Calculated properties

crystal  symmetry  system  theory  remark  result  expt.
PdSeS  Pca2_1, no. 29  neutral selenium antisite on the palladium site, pure-element reservoirs, 24-atom supercell  rev-vdW-DF2  -  E_f 1.7 eV  -
NaZnSb  P4/nmm  (100) surface, 4.4 Å film  DFT-PBEsol  -  specific surface energy 0.4 J/m2  -
C  P4_32_12, no. 96  -  DFT-r2SCAN  -  volume 6 A^3/atom  C (Fd-3m): volume = 5.67 Å³/atom (diffraction)
cubic SrF2  Fm-3m  (111) surface, 16.6 Å film  PET-MAD-S 1.6+D3(BJ) (machine-learned potential)  -  specific surface energy 0.6 J/m2  surface energy = 0.43 J/m² (single crystal, (111) face, cleavage)
Al2CS  R3m  (11-20) surface, 3.4 Å film  DFT-PBEsol  -  average DOS within approximately ±0.2 eV of the Fermi level 0.500 states/eV per atom  -
Ba2TaSnO6  Fm-3m, no. 225  -  DFT-PBEsol  -  calculated band gap 0.0 eV  -
WSTe  R3m, no. 160  -  PBE+D3(BJ)  -  volume 20 A^3/atom  -
CsOs2O6  Fd-3m  neutral Cs vacancy, 36-atom cell  rev-vdW-DF2  doubtful: the average over energy may be far from the value at the Fermi level itself, and can even change the other way  average DOS within approximately ±0.4 eV of the Fermi level 0.607 states/eV per atom  -